DFT results

Experiment gives Sb (Fm-3m) a = 4.61 Å (diffraction). Experiment gives Sb (R-3m) a density of 6.69 g/cm³ (300 K).
Q: What does LDA give for fcc Sb (Fm-3m)?
A: The density is 7.923 g/cm³, the mean distance to the nearest neighbour is 3.305 Å, the lattice constant a is 4.673 Å and the mean distance from the Sb site to its 12 nearest neighbours is 3.305 Å.

Task: estimate the PBEsol result for CaLaNi2C6 (Fm-3m).
Answer: density 5.296 g/cm³, mean distance to the nearest neighbour 2.093 Å, lattice constant a 7.731 Å and mean distance from the C site to its 2 nearest neighbours 1.933 Å

Q: What does PBE give for ordered GeZr0.5Ti0.5O3 (Pmm2)?
A: The density is 4.539 g/cm³, the mean distance to the nearest neighbour is 1.960 Å, the lattice constant a is 3.887 Å, the lattice constant b is 7.705 Å, the lattice constant c is 4.646 Å and the mean distance from the Ge site to its 4 nearest neighbours is 2.251 Å.

Q: What does PBE give for MoNi2Al (Fm-3m)?
A: The density is 7.742 g/cm³, the mean distance to the nearest neighbour is 2.558 Å, the lattice constant a is 5.908 Å and the mean distance from the Mo site to its 8 nearest neighbours is 2.558 Å.

Task: estimate the PBE result for RuNiCuAl2 (I4mm).
Answer: density 7.019 g/cm³, mean distance to the nearest neighbour 2.483 Å, lattice constant a 3.109 Å, lattice constant c 13.57 Å and mean distance from the Cu site to its 14 nearest neighbours 2.757 Å

Q: What does PBEsol give for NiPt (R-3m)?
A: The density is 16.20 g/cm³, the mean distance to the nearest neighbour is 2.602 Å, the lattice constant a is 2.679 Å, the lattice constant c is 12.55 Å and the mean distance from the Pt site to its 12 nearest neighbours is 2.640 Å.

Task: estimate the PBEsol result for BaSr2Nb3O9 (P4/mmm).
Answer: density 6.190 g/cm³, mean distance to the nearest neighbour 2.177 Å, lattice constant a 4.037 Å, lattice constant c 12.11 Å and mean distance from the Nb site to its 6 nearest neighbours 2.018 Å

Task: estimate the rev-vdW-DF2 result for TaWTe4 (P-6m2).
Answer: density 9.154 g/cm³, mean distance to the nearest neighbour 2.775 Å, lattice constant a 3.618 Å, lattice constant c 14.01 Å and mean distance from the Ta site to its 6 nearest neighbours 2.795 Å